Calculated properties

r2SCANh predicts that B1 lead monotelluride has a bulk modulus B0 of 43 GPa. In experiments on PbTe (Fm-3m), the bulk modulus is 40.9 GPa (cubic, 302 K).
rev-vdW-DF2 gives rhombohedral Sb (R-3m) a bulk modulus B0 of 38 GPa. Experiment gives it a bulk modulus of 39.7 GPa.
r2SCAN+D4 predicts that ZrSi2 (Cmcm) has a bulk modulus B0 of 133 GPa.
MS2 gives sodium magnesium trifluoride (Pnma) a bulk modulus B0 of 77 GPa. In the lab, NaMgF3 (Pnma) shows a bulk modulus of 75.7 GPa (orthorhombic perovskite, single crystal, 298 K, adiabatic).
HSEsol gives garnet-type Co₃Al₂Si₃O₁₂ a bulk modulus B0 of 194 GPa.
optB88-vdW gives mercury(II) telluride (F4̄3m) a bulk modulus B0 of 36 GPa. In experiments on it, the bulk modulus is 42.3 GPa.
vdW-DF3-opt2 predicts that filled skutterudite LaRu₄P₁₂ has a bulk modulus B0 of 168 GPa. As measured, it has a bulk modulus of 172 GPa (filled skutterudite).
B3LYP gives o-Fe₇C₃ (Pnma) (remark: it relaxed far from the starting structure) a bulk modulus B0 of 147 GPa. When Fe7C3 (phase not stated) is measured, the bulk modulus is 186 GPa (300 K, ferromagnetic, powder X-ray diffraction).
B3LYP, Reuss's bound, as under hydrostatic pressure gives indium orthovanadate-III a bulk modulus B0 of 81 GPa. In experiments on it, the bulk modulus is 69 GPa (powder, synchrotron X-ray diffraction in a diamond-anvil cell).
HSEsol gives copper(I) chromite (R3̄m) a bulk modulus B0 of 185 GPa. In the lab, CuCrO2 (R-3m) shows a bulk modulus of 156 GPa (3-layer polytype, powder, synchrotron XRD in diamond anvil cell).
PBEsol, Reuss's bound at 300 K, on the crystal relaxed again in that gives W₅B₂₁ (P6₃/m) a bulk modulus B0 of 284 GPa.
rev-vdW-DF2, Reuss's bound, as under hydrostatic pressure gives otavite (CdCO3) (R-3c) a bulk modulus B0 of 92 GPa. As measured, it has a bulk modulus of 97 GPa.